Calculated properties

We ran DFT (r2SCAN) on the (021) orthorhombic Mn3Pt7Au2 surface (C222_1) and found that its surface energy is 1.6 J m-2.

We ran DFT (r2SCAN) on orthorhombic MoCoNi2 (Pmmn) and found that its maximum local moment m_max is 1.52 Bohr magnetons, its magnetization is 0.00 T, its spin polarization ratio at the Fermi energy (absolute value) is 0.00 % and its energetic preference for ferromagnetism over the lowest-lying alternative ordering is -94 meV per magnetic atom.

When triclinic Hg6Cd11SnSe6S12 (P1) (no spin) is calculated with r2SCAN+rVV10, the cell volume per atom is 26 Å³ per atom.

When monoclinic Ni4Zn4As4H (Cm) is calculated with DFT (r2SCAN), the density is 7.38 g/cm3, the cohesive energy Ec is 3.09 eV/atom and the density of states at the Fermi level is 0.471 per eV per atom.

We ran HSEsol on triclinic Ag4Mg7Ga4SnSe16 (P1) and found that its ΔEf is -0.9 eV/atom.

We ran DFT (r2SCAN) on the (10-17) rhombohedral MgCu3 surface (R3m) and found that its surface energy is 1.4 J m-2.

We ran r2SCAN+rVV10 on the (110) surface of In4SbAs3 (Cmcm) and found that its surface energy is 0.4 J m-2.

We ran r2SCAN with spin-orbit coupling on chalcopyrite CdSiAs2 (I-42d) and found that its r2SCAN overall share of valence-band-edge spins along a single axis is 50 %, its r2SCAN spin splitting at the conduction band minimum is 0.000 meV, its linear-in-k spin-splitting parameter of the conduction band edge from r²SCAN is 0.04 eV Å, its proportion of Rashba-type spin texture at the CB edge calculated with r²SCAN is 0.00 % and its r2SCAN VBM valley splitting is 0.000 meV.

When triclinic Bi4AlGe4O14(AsO4) (P-1) is calculated with hybrid DFT (HSE06), the ΔEf is -1.6 eV/atom.

We ran the study of doping limits (r2SCAN, against HSE06's band edges) on triclinic Cs2Ga2TeSe3 (P1) and found that its upper limit of the Fermi level under n-type doping, measured down from the CBM is 0.39 eV.

When the (10-12) hexagonal MgRh2Ga surface (P6_3/mmc) is calculated with DFT (r2SCAN), the surface energy is 1.5 J m-2.

When Ca16La7ZnSb8O48 (P1) is calculated with DFT (r2SCAN), the density is 5.12 g/cm3, the energy relative to competing phases is 74 meV/atom, the cohesive energy Ec is 5.50 eV/atom and the density of states at the Fermi level is 0.18 per eV per atom.

We ran DFT (r2SCAN) on the (001) surface of V2O5 (P4/nmm) and found that its surface energy is 0.1 J m-2.

We ran r2SCAN+U on orthorhombic Fe2O3 (Cmc2_1) and found that its total magnetic moment per atom is 0.0 Bohr magnetons per atom. As measured, Fe2O3 (γ (maghemite), cubic) has a saturation moment per atom of 0.48 μB.

We ran DFT (r2SCAN) on monoclinic CaV2O6 (C2/m) and found that its bulk modulus B is 34 GPa. Experimentally, it has a bulk modulus of 49.1 GPa (powder, high-pressure synchrotron X-ray diffraction).

When hexagonal Zr2Co3Ga (P6_3/mmc) is calculated with DFT-PBEsol, the bulk modulus B is 184 GPa.

When K2GaIO6 (Fm-3m) is calculated with hybrid DFT (HSE06), the calculated band-gap energy is 0.5 eV.

When Ta2SbO6F3 (P-3c1) is calculated with DFT (r2SCAN), the density is 6.31 g/cm3, the energy relative to competing phases is -21 meV/atom and the cohesive energy Ec is 5.97 eV/atom.

When Chevrel-phase ThMo6S8 is calculated with r2SCAN+rVV10, the total magnetic moment per atom is 0.0 Bohr magnetons per atom.

We ran r2SCAN+rVV10 on monoclinic BiGaF8 (C2/m) and found that its calculated band-gap energy is 3.4 eV.

We ran r2SCAN+rVV10 on monoclinic Li2ZnSiTe2Se2 (Pc) and found that its total magnetic moment per atom is 0.0 Bohr magnetons per atom.

We ran DFT (r2SCAN) on W2NiPt3 (Pmm2) and found that its calculated band-gap energy is 0.0 eV.

We ran hybrid DFT (HSE06) on triclinic Li4Mg24Zn8Hf3O40 (P1) and found that its calculated band-gap energy is 4.9 eV.

When scheelite-type NaReO4 is calculated with r2SCAN+rVV10, the bulk modulus B is 38 GPa.